In experiments on LiCl (Fm-3m), the highest zone-centre phonon is 201 cm⁻¹ (film, far-infrared transmission).
Task: estimate the BLYP result for rocksalt lithium chloride (uniaxial strain ε = -2% along [111]) (remark: without LO-TO splitting).
Answer: maximum zone-center phonon frequency (no LO-TO splitting) 133 1/cm